Crystal	Space group	Method	Remark	Enthalpy of formation [eV per atom]	experiment
orthorhombic Ga4Ni3CoIr4Fe2Ti2	Fmm2, no. 42	PBEsol	-	-0.48	-
rhombohedral Zr3W2C5	R-3m, no. 166	PET-OMat-S (machine-learned potential)	-	-0.49	-
Ti3Sb	Cmcm	WC	doubtful: it includes the strain energy of another functional's geometry	-0.38	-
UNi2	Cmcm	HSE06	-	-0.06	UNi2 (P63/mmc): formation enthalpy = -113.7 kJ/mol, or -0.3927 eV/atom (295 K, solution calorimetry in liquid aluminium)
orthorhombic ordered Hf0.5Ti0.5O2	Pmmn, no. 59	PBEsol	-	-3.31	HfTiO4 (orthorhombic alpha-PbO2 type, disordered, Pbcn): formation enthalpy = -2034 kJ/mol (powder, 298 K, oxide-melt solution calorimetry with tabulated oxide enthalpies)
rhombohedral ZnSiO3	R-3c, no. 167	MACE-MPA-0 (machine-learned potential)	-	-2.15	ZnSiO3 (orthorhombic, Pbca): formation enthalpy = -1232 kJ/mol
tetragonal CoPbBaGe2	I4mm, no. 107	HSE06	-	-0.12	-
La6BiSbS6	Cm	MACE-MPA-0 (machine-learned potential)	-	-1.84	-